| crystal | space group | system | theory | remark | result | measured |
|---|---|---|---|---|---|---|
| Au4Se4BrCl3 | P1 | - | r2SCAN+D3(BJ) | - | ΔH_f -0.3 eV per atom | - |
| NiAl2 | Fm-3m | - | HISS | - | mean atomic volume 15 A^3/atom | - |
| In2SSe2 | R-3m | - | optB86b-vdW | - | incompressibility 38 GPa | - |
| Be2ZnCdSe4 | Pc | - | TASK | - | computed energy gap 3.7 eV | - |
| Li2AgBiI6 | R3 | - | HSE06 | - | computed direct band gap 3.457 eV | - |
| SO2 | Pmc21 | - | r2SCAN+D3(BJ) | - | computed energy gap 4.8 eV | - |
| Zr3N2 | R-3m | - | r2SCAN | - | frequency of the lowest Γ-point optical mode (negative values denote imaginary frequencies) 101.0 cm-1 | - |
| SrFeCoSi2 | I-4m2 | +0.75% biaxial strain in the (001) plane | HISS | - | computed energy gap 0.0 eV | - |
| Zr8FeNiCo2 | P422 | - | HSE06 | - | ΔH_f 0.0 eV per atom | - |
| Ca3CdO4 | Pm-3m | - | vdW-DF | - | mean atomic volume 14 A^3/atom | - |
| Zr2TiNi | P4/mmm | - | PBEsol | - | incompressibility 125 GPa | - |
| Mg3AlGaSe6 | R3m | -1.5% uniaxial strain along [1-100] | rVV10 | - | mean atomic volume 25 A^3/atom | - |
| Sr2PdCu | R3m | - | r2SCAN | - | computed energy gap 0.0 eV | - |
| TiCuAl2 | R3m | - | HSE06 | - | mean atomic volume 15 A^3/atom | - |
| cesium telluride (Cs2Te) | Fm-3m | - | CAM-B3LYP | - | computed energy gap 4.9 eV | Cs2Te (Pnma): band gap 3.3 eV |
| Ti6TaSiC4 | P-6m2 | - | HSE06 | without LO-TO splitting | top zone-centre optical mode 696 cm-1 | - |
| LaScTa2O8 | C2 | biaxially strained by -2% in the (100) plane | GW (G0W0@HSE06) | - | computed direct band gap 6.030 eV | - |
| TlCdFBr2 | P2_1/m | biaxially strained by +1% in the (001) plane | rVV10 | - | energy difference ΔE with respect to the unstrained lattice 0.530 meV atom⁻¹; average in-plane stress (σ_xx + σ_yy)/2 (tensile > 0) 0.321 GPa | - |
| In2AlGaS2Se2 | Pm | - | SCAN+rVV10 | - | m_e* 0.20 m_e | - |
| D019 MoIr3 | - | - | HSE06 | - | frequency of the lowest Γ-point optical mode (negative values denote imaginary frequencies) 104.4 cm-1 | - |
| gallium monochloride (GaCl) | Cmcm | - | PET-OMat-S+D3(BJ) (machine-learned potential) | doubtful: it relaxed to a cell whose proportions differ from the given one's by over 8% | frequency of the lowest Γ-point optical mode (negative values denote imaginary frequencies) 61.90 cm-1 | - |
| AlBiSe | P21/m | - | LDA | - | frequency of the lowest Γ-point optical mode (negative values denote imaginary frequencies) 46.87 cm-1 | - |
| MnHfO3 | R-3 | - | r2SCAN | - | ΔH_f -3.0 eV per atom | - |
| W2SnSe5Te | Cm | - | optPBE-vdW | - | mean atomic volume 25 A^3/atom | - |
| Ba3SrZn4O8 | Pm | - | rigid-ion Morse (force field) | - | incompressibility 89 GPa | - |
| TiCuZnAl | F-43m | on the lattice of TiPdZnAl | r2SCAN+SOC | - | N(E) within ~0.2 eV of E_F 0.487 states/eV per atom; mean carrier speed at the Fermi energy 3.648 10⁵ m/s | - |
| Li2AgInCl6 | R3 | - | MACE-MPA-0 (machine-learned potential) | without LO-TO splitting | top zone-centre optical mode 273 cm-1 | - |
| MoPt5 | P2/m | - | HSE06 | - | mean atomic volume 15 A^3/atom | - |
| zinc-blende beryllium sulfide | - | - | PET-OMat-S (machine-learned potential) | - | average lattice thermal conductivity at 300 K 163.8 W/m-K; average κ_L at 300 K (isotopically pure) 176.6 W/m-K | - |
| Sc2Ni2Pb | Immm | - | PET-OMat-S (machine-learned potential) | - | mean atomic volume 18 A^3/atom | - |
| Ga3BN2P2 | P-4m2 | - | PET-OMAD-S (machine-learned potential) | - | incompressibility 140 GPa | - |
| wurtzite cadmium selenide | - | - | LDA | - | mean atomic volume 28 A^3/atom | volume 28.05 Å³/atom (diffraction) |